DFT results

Within PBE+U, triclinic Sr₃Cr₂Ge₄O₁₄ (No. 1) is found to have a lattice constant a of 4.922 Å, a lattice constant b of 8.532 Å and a lattice constant c of 8.630 Å.
berthierite (FeSb2S4) (Pnma) was studied in r²SCAN, where its lattice constant a equals 11.29 Å, its lattice constant b equals 3.643 Å, its lattice constant c equals 13.85 Å, its density equals 4.982 g/cm³, its mean distance to the nearest neighbour equals 2.365 Å and its shortest distance from Fe to its first shell of neighbours equals 2.251 Å. In the lab, it shows a = 11.385, b = 3.765, c = 14.147 Å (orthorhombic berthierite, Pnma setting, powder XRD, on the paper's own axes) and a density of 4.64 g/cm³ (berthierite).
hexagonal KSnSb (No. 186) was studied in GGA-PBEsol, where its lattice constant a equals 4.377 Å, its lattice constant c equals 12.97 Å, its density equals 4.313 g/cm³ and its mean distance to the nearest neighbour equals 3.107 Å. Experimentally, KSnSb (P63mc) has a = 4.359, c = 13.15 Å (experimental value quoted from Lii and Haushalter).
trigonal CdZn₂S₃ (No. 156) (-1.2% uniaxial strain along [1-100]) was studied in r²SCAN, where its lattice constant a equals 3.877 Å, its lattice constant c equals 19.46 Å, its density equals 4.409 g/cm³, its mean distance to the nearest neighbour equals 2.358 Å, its shortest distance from S to its first shell of neighbours equals 2.318 Å and its longest distance from S to its first shell of neighbours equals 2.529 Å.
Within GGA-PBE, rhombohedral Hg₇Se₂Te₅ (No. 160) is found to have a lattice constant a of 4.634 Å, a lattice constant c of 79.32 Å, a density of 7.429 g/cm³ and a mean distance to the nearest neighbour of 2.808 Å.
Within PBE+U, orthorhombic BaNiGeO₄ (No. 19) is found to have a lattice constant a of 5.004 Å, a lattice constant b of 9.250 Å and a lattice constant c of 9.358 Å.
Within PBE+U, orthorhombic Gd₂Fe₃Si₆ (No. 65) is found to have a lattice constant a of 9.357 Å, a lattice constant b of 10.37 Å and a lattice constant c of 3.659 Å.
trigonal ordered CdSe₀.₅Te₀.₅ (No. 156) (at 8 GPa) was studied in GGA-PBEsol, where its lattice constant a equals 4.249 Å, its lattice constant c equals 7.008 Å, its density equals 6.537 g/cm³, its mean distance to the nearest neighbour equals 2.572 Å and its mean distance from the Cd site to its 4 nearest neighbours equals 2.614 Å.
Within GGA-PBEsol, low quartz (SiO₂) (+1% biaxial strain in the (0001) plane) is found to have a lattice constant a of 5.008 Å, a lattice constant c of 5.446 Å, a density of 2.530 g/cm³, a mean distance to the nearest neighbour of 1.621 Å, a shortest distance from O to its first shell of neighbours of 1.621 Å and a longest distance from O to its first shell of neighbours of 1.624 Å. Experiment gives unstrained SiO2 (α-quartz, P3121) a = 4.914, c = 5.406 Å (300 K). Experiment gives unstrained SiO2 (β-quartz (low-temperature, trigonal), P3121) a density of 2.65 g/cm³ (298 K).
monoclinic ZrMo₅N₆ (No. 12) (+2% biaxial strain in the (010) plane) was studied in GGA-PBEsol, where its lattice constant a equals 15.16 Å, its lattice constant b equals 2.839 Å, its lattice constant c equals 5.805 Å, its density equals 8.704 g/cm³, its mean distance to the nearest neighbour equals 2.168 Å and its shortest distance from Zr to its first shell of neighbours equals 2.257 Å.
Within LDA, InAlSe3 (P63/mmc) is found to have a lattice constant a of 4.129 Å, a lattice constant c of 15.94 Å, a density of 5.344 g/cm³ and a mean distance to the nearest neighbour of 2.535 Å.
Within r²SCAN, Ti8CN3 (C222) (+3.6% biaxial strain in the (001) plane) is found to have a lattice constant a of 6.095 Å, a lattice constant b of 9.209 Å, a lattice constant c of 5.730 Å, a density of 4.511 g/cm³, a mean distance to the nearest neighbour of 2.099 Å and a shortest distance from C to its first shell of neighbours of 2.107 Å.